Computed values

compound, symmetry, case, expt., theory, remark, calculated bandgap energy [eV]
orthorhombic YAlO3, -, "(0 0 1) face, 10.3 Å thick", -, HSE12, -, 5.53
monoclinic YScGa6Al4N12, C2, -, -, HSE06 hybrid DFT, -, 3.55
triclinic RuNi4Ag3, P1, -, -, BEEF-vdW, -, 0.00
Te2As2Se, R-3m, "sheet, 3 layers", bulk Te2As2Se (amorphous): optical gap = 0.89 eV (optical absorption edge), HSE06+D3, -, 0.94
tetragonal ScAuAg, P4/mmm, "(1 1 0) face, 9.9 Å thick", -, r2SCAN+SOC, -, 0.00
Ge2PtSe2Te2, C2/m, "sheet, 2 layers", -, HSE06+D3, -, 0.96
monoclinic Cs3K2AgSb2, C2/m, -, -, DFT (PBEsol), -, 1.09
Cs2PbF2Cl2, I4/mmm, "(100) surface, 4.9 Å film", -, N12-SX, -, 5.14
monoclinic VZn2CdGa3, C2/m, -, -, HSEsol, -, 0.00
tetragonal Y2RuF2, I4/mmm, "(1 0 1) face, 13.5 Å thick", -, DFT (PBEsol), -, 0.00
triclinic Ru5PtAg4Cu4, P-1, -, -, r2SCAN meta-GGA, -, 0.00
rhombohedral SrLaAsS, R3m, "(11-20) face, 8.6 Å thick", -, N12-SX, -, 1.59
Ta5W4Pt, P4/mmm, "(110) surface, 4.6 Å film", -, HSE06 hybrid DFT, -, 0.00
tetragonal Pt6SnPb, P4/mmm, -, -, rSCAN, -, 0.00
VGaO3, Cmcm, -, -, r2SCAN meta-GGA, not the ground state, 0.92
tetragonal TiPd3Zn2, P4/mmm, -, -, AM05, -, 0.00
orthorhombic NbCoGe, Pnma, -, -, HSE06 hybrid DFT, -, 0.00
TeO3, C2/m, "sheet, 1 layer", "bulk TeO3 (VF3-type rhombohedral (phase I, beta-TeO3), R-3c): band gap = 3.25 eV (powder)", N12-SX, -, 4.66
orthorhombic Ti3Ru, Cmcm, "(0 1 0) face, 8.8 Å thick", -, HSE12s, -, 0.00
tetragonal MoCo2Al, P4/mmm, "(1 1 0) face, 5.7 Å thick", -, HISS, -, 0.00
tetragonal SrB2C2, P4/mbm, "(1 0 0) face, 13.5 Å thick", -, HSE06 hybrid DFT, -, 0.47
orthorhombic HfZrAu10Ag4, Cmmm, -, -, r2SCAN meta-GGA, -, 0.00
monoclinic InGa2TeSSe, Cm, -, -, M06-SX, -, 1.57
monoclinic NbTi5C6, C2/m, "(0 1 0) face, 13.8 Å thick", -, HSE06 hybrid DFT, -, 0.00
trigonal SrAl2H2, P-3m1, "(11-20) face, 13.5 Å thick", -, r2SCAN meta-GGA, -, 0.00
Cs2Ga3, I4/mmm, "(101) surface, 11.6 Å film", -, WC, -, 0.00
MgCd2HgTe4, P3m1, "(11-20) surface, 4.6 Å film", -, HSE06 hybrid DFT, -, 2.94
orthorhombic Ta5Au, Cmmm, "(1 0 0) face, 5.1 Å thick", -, HSE06 hybrid DFT, -, 0.00
cubic Cu3PS4, P-43m, -, -, HSE06 hybrid DFT, -, 0.88
orthorhombic InGaAl3P5, Imm2, -, -, DFT (PBEsol), -, 1.43
tetragonal V4N3, I4/mmm, "(1 0 0) face, 10.1 Å thick", -, HISS, -, 0.00
MoRuNi, -, "thin film exposing the (010) face, ca. 8 Å thick, in the ordered crystal's own setting, outermost Ni sites occupied by Ir", -, HISS, -, 0.00